TaC2 (P6/mmm, No. 191), lattice parameters set to TaB2 values by hybrid DFT (HSE06) => calculated band gap 0.00 eV
Mg3HgZn4S8 (P3m1, No. 156) by hybrid DFT (HSE06) => mean electron effective mass 0.27 electron masses
Ta3Pd2 (I4/mmm, No. 139), (001) biaxial strain, ε_∥ = +2%, ε_⊥ = 0 by DFT (r2SCAN) (remark: without LO-TO splitting) => highest zone-center phonon frequency 172 cm⁻¹
In3Ga2AsSb4 (R3m) by DFT (PBEsol) (remark: without LO-TO splitting) => highest zone-center phonon frequency 236 cm⁻¹
Hf3ZrGa2C2 (P3m1, No. 156) by SCAN => density of states within about 0.2 eV of the Fermi level 0.281 states/eV per atom
Nb2Si3C5 (P3m1, No. 156) by DFT (r2SCAN) => lowest optical phonon at the zone centre (negative if imaginary) 66.64 cm⁻¹
CsEuS2 (P63/mmc, No. 194) by DFT (PBEsol) => density of states within about 0.2 eV of the Fermi level 1.079 states/eV per atom, spin polarisation near the Fermi level 99.99 %, largest spin moment on one atom 6.301 μB
Ga3AlSbP3 (Pm, No. 6) by GFN1-xTB (tight binding) => elastic Debye temperature 334.8 K
2H-WSe2 (P63/mmc, No. 194), sheared by +1.5% between the [11-20] and [0001] axes by GW (G0W0@PBE) => calculated band gap 1.52 eV [experimental value: unstrained WSe2 (layer-type, P63/mmc): band gap 1.2 eV]
MgTi2C (R3m) by rMS-RPBEl => formation energy -0.49 eV per atom
Ga6AsP2Sb3 (C2/m, No. 12), lattice parameters set to In6AsP2Sb3 values by PET-OMAD-S (machine-learned potential) => lowest optical phonon at the zone centre (negative if imaginary) -56.03 cm⁻¹
Sc2IrCu (Fm-3m, No. 225), (110) biaxial strain, ε = +1.6% by DFT (PBEsol) => density of states within about 0.2 eV of the Fermi level 0.597 states/eV per atom, mean Fermi velocity 4.779 10⁵ m/s, energy relative to the unstrained cell 5.213 meV/atom, mean in-plane stress, positive in tension 3.176 GPa
Cu2InAlO4 (C2/m, No. 12) by r2SCAN-L => calculated smallest direct gap 1.371 eV
ZrCoCuZn (F-43m, No. 216) by DFT (LDA) => net magnetic moment 0.00 μB per atom
Ba2LaTaO6 (C2/m, No. 12) by DFT (PBEsol) => lowest optical phonon at the zone centre (negative if imaginary) 64.79 cm⁻¹
TaFe2Ni (P4/mmm, No. 123), at 2.5 GPa by AM05 => density of states within about 0.2 eV of the Fermi level 0.855 states/eV per atom, mean Fermi velocity 2.963 10⁵ m/s, spin polarisation near the Fermi level -39.83 %, largest spin moment on one atom 1.431 μB
Tl2SnHg2Te4 (C2/m, No. 12) by DFT (r2SCAN) => mean distance from the Hg site to its 4 nearest neighbours 2.912 Å
Si2S3 (R-3m, No. 166) by DFT (LDA) => lowest optical phonon at the zone centre (negative if imaginary) 119.9 cm⁻¹
LiZrIrSn (F-43m, No. 216) by AM05 => volume 16.5 Å³ per atom
MnOsAl (P4/nmm, No. 129), under uniaxial strain of +2% in the [100] direction, other dimensions fixed by hybrid DFT (HSE06) (remark: without LO-TO splitting) => highest zone-center phonon frequency 390 cm⁻¹
KNa2As (Fm-3m, No. 225) by DFT (PBEsol) => formation energy -0.36 eV per atom
NaCdIrH6 (F-43m) by DSH => calculated band gap 5.35 eV
Fr2Tl2I3Br (Pm) by hybrid DFT (HSE06) => volume 51.1 Å³ per atom
K2VMnF6 (Fm-3m, No. 225) by DFT (PBEsol) => net magnetic moment 0.20 μB per atom
Y2SiC2N6 (C2/m, No. 12) by DFT (r2SCAN) => mean electronic relative permittivity 4.613, long-wavelength refractive index (mean over directions) 2.148
Ba3SrO4 (Pm-3m), +3% shear strain between [110] and [001] by DFT (LDA) => energy relative to the unstrained cell 2.109 meV/atom, shear stress 1.164 GPa
Ag3VTe4 (P-43m, No. 215) by DFT (PBEsol) => calculated smallest direct gap 0.743 eV
Ag4SiGeTe6 (Cm, No. 8) by MACE-MPA-0 (machine-learned potential) => bulk modulus 33 GPa
ZnO (F-43m, No. 216) by DFT (PBEsol) (remark: without LO-TO splitting) => highest zone-center phonon frequency 386 cm⁻¹ [experimental value: ZnO (P63mc): highest zone-centre phonon 552 cm⁻¹ (the silent B1 mode, at 10 K, by inelastic neutron scattering, on a single crystal)]
Ba2SeH2 (I4/mmm, No. 139), (100) biaxial strain, ε = +0.5% by hybrid DFT (HSE06) => calculated band gap 2.92 eV
MgHfIrAl (F-43m, No. 216) by SCAN => mean electron effective mass 1.15 electron masses
Co2FeSi (Fm-3m), -3.6% uniaxial strain along [001] by HSEsol => density of states within about 0.2 eV of the Fermi level 0.112 states/eV per atom, spin polarisation near the Fermi level 100 %, largest spin moment on one atom 3.282 μB, energy relative to the unstrained cell 12.77 meV/atom, uniaxial stress, positive in tension -9.883 GPa [experimental value: unstrained Co2FeSi (L2_1 full Heusler, Fm-3m): ordered moment 2.6 μB (for Fe, 300 K, XMCD at L2)]